DFT results

Cs2LiAgF6 (P-3m1)
functional: hybrid DFT (HSE06)
calculated band gap: 2.98 eV

AgAu6 (R-3)
functional: DFT (r2SCAN)
calculated band gap: 0.00 eV

MgZrIn2 (P4/mmm)
functional: DFT (r2SCAN)
nearest neighbours (Mg–In): 3.10 Å
nearest neighbours (Zr–In): 3.10 Å

Cu2C5NH4SBr (Pc)
functional: r2SCAN with spin–orbit coupling
valence spin splitting: 18 meV
valence spin splitting coefficient α: 0.06 eV Å
conduction spin splitting: 0.00 meV

Hf4CrZn3 (P4/mmm)
functional: DFT (r2SCAN)
interband ε2 (3 eV): 18
interband ε2 (5 eV): 8.2

Sr4La2Sb3O2 (I4/mmm)
functional: r2SCAN+rVV10
width of hyperbolic range: 0.52 eV
mean interband ε2 from 800 to 2500 nm: 1.5

sodium tetratellurite (P-1)
functional: DFT (r2SCAN)
volume: 15.6 Å³ per atom
measured: Na2Te4O9 (Pccn): volume = 15.48 Å³/atom (298 K, diffraction)

Ti2WGa2 (P4/mbm)
functional: DFT (r2SCAN)
mean interband ε2 from 800 to 2500 nm: 26